ordered In0.5Ga0.5S, freestanding sheet, ε = +1% along the shortest lattice translation, zero transverse strain / PBE / hole effective mass (harmonic mean over directions): 3.356 m_0 / strain energy: 0.521 meV/atom / σ2D (uniaxial, tensile positive): 0.652 N/m
Mo3ReS8 (molybdenum rhenium sulfide) (Pmm2, no. 25), +0.5% [010] uniaxial strain / PBE+D3(BJ) / maximum distance from Mo to its first-shell neighbors: 2.439 Å
MgHgSe2 (Pm) / LDA / calculated VBM–CBM gap: 0.48 eV
ordered ReS1.5Te0.5 (P3m1, no. 156) / LDA / density of states within about 0.2 eV of the Fermi energy: 0.855 states/eV per atom / largest atomic spin magnetic moment: 0.000 Bohr magnetons
PbSiCSn (R3m, no. 160), external pressure of 4.5 GPa / LDA / density of states within about 0.2 eV of the Fermi energy: 0.334 states/eV per atom
half-Heusler DyPtBi / PBE / density of states within about 0.2 eV of the Fermi energy: 2.683 states/eV per atom / mean carrier speed at the Fermi energy: 0.571 10⁵ m/s / spin polarization around the Fermi energy: -91.56 % / largest atomic spin magnetic moment: 4.743 Bohr magnetons / Voigt–Reuss–Hill shear modulus: 30.09 GPa / aggregate Young's modulus Y (VRH): 79.68 GPa
ZnBi2O6 (zinc bismuth oxide) (P42/mnm, no. 136), +2% biaxial strain parallel to (001) / PBE / ε⊥ (normal to the (001) plane): -1.444 %
NaCu2 (Fd-3m) / AM05 / B0: 67 GPa
Zr3Si3N8 (C2, no. 5) / MACE-MPA-0 (machine-learned potential) (remark: without LO-TO splitting) / ω_max(Γ): 761 cm^-1
AgBiO2 (R-3m), +1.5% biaxial strain in the (0001) plane / r2SCAN / hole effective mass (harmonic mean over directions): 1.487 m_0 / strain energy: 2.934 meV/atom / mean in-plane normal stress in the tension-positive convention: 1.690 GPa
H12CuSnN2O6 (P-1, no. 2), +1.5% biaxial strain parallel to (100) / r²SCAN+D3(BJ) / mean atomic volume: 7.7 Å^3/atom [experiment: unstrained H12CuSnN2O6 (P-1): volume = 7.88 Å³/atom (diffraction)]
hcp Cd (P63/mmc, no. 194), +2% biaxial strain in (0001), no Poisson relaxation / MACE-MPA-0 (machine-learned potential) / strain energy: 5.871 meV/atom / mean in-plane normal stress in the tension-positive convention: 1.876 GPa
Li4ZnCd3As4 (lithium zinc cadmium arsenide) (P-43m, no. 215) / MACE-MPA-0 (machine-learned potential) / mean atomic volume: 20.4 Å^3/atom
CdZn2O3 (Cm), +1.5% uniaxial strain along [100] / HSE06@PBE / calculated direct gap Eg,dir: 1.738 eV
wurtzite GaN (P63mc), +0.75% biaxial strain in the (0001) plane / PBEsol / calculated direct gap Eg,dir: 1.601 eV [experiment: unstrained GaN (hexagonal, P63mc): band gap = 3.36 eV (300 K)]
Pb2Si3C5 (Cm, no. 8), at the lattice parameters of Sn2Si3C5 / PBE0@PBE / calculated direct gap Eg,dir: 2.565 eV
Zr2CN (P4/mmm, no. 123), -1.5% [001] uniaxial strain / LDA (remark: without LO-TO splitting) / ω_max(Γ): 567 cm^-1
Li2TaNbO6 (lithium tantalum niobium oxide) (R3, no. 146), R3 ordering, 12% unlike pairs / PBE / total energy with respect to the R3 configuration with 25% unlike-atom pairs: 108.9 meV/atom
VTaSe4 (vanadium tantalum selenide) (P-6m2, no. 187), -0.8% biaxial strain parallel to (0001) / PBE+D3(BJ) / magnetic moment: 0.15 μB/atom
LuInGa2O6 (lutetium indium gallium oxide) (R3, no. 146) / PBEsol / mass density: 7.853 g/cm^3 / nearest-neighbor distance averaged over all atoms: 1.981 Å / lattice constant a: 5.285 Å / lattice parameter c: 13.77 Å / ⟨dNN⟩ (Lu site, 6-fold coordination): 2.205 Å
GeHfO4 (Cmmm, no. 65) / mBJ / me*: 0.41 m_0
K3As (potassium arsenide) (Fm-3m, no. 225) / GW (G0W0 from PBEsol) / calculated direct gap Eg,dir: 1.385 eV
CaLa2HfO6 (calcium lanthanum hafnium oxide) (P21/c, no. 14) / MACE-MPA-0 (machine-learned potential) / lowest optical phonon frequency at Γ (imaginary shown as negative): 62.60 cm^-1
B1 CaO / PBEsol / calculated VBM–CBM gap: 3.53 eV [experiment: band gap = 7.0 eV]